{"formula": "orthorhombic AgInTe3Zn", "sg": "No. 20", "xc": "r²SCAN+rVV10", "shear modulus [GPa]": 17, "Young's modulus [GPa]": 45}
{"formula": "monoclinic GaRa3Zn2 (010)", "sg": "No. 15", "xc": "r2SCAN meta-GGA", "work function [eV]": 1.94}
{"formula": "BaW2O6(TeO3)", "sg": "Pnma", "xc": "HSEsol", "volume [Å³ per atom]": 14.4, "experiment": "volume = 14.80 Å³/atom (296 K, diffraction)"}
{"formula": "monoclinic CaI4Sr", "sg": "No. 10", "xc": "a hybrid's calculation of manganese's light (HSE06 ΔSCF on r²SCAN+U's structure, scaled to measurement)", "energy of Mn²⁺'s emission [eV]": 2.01}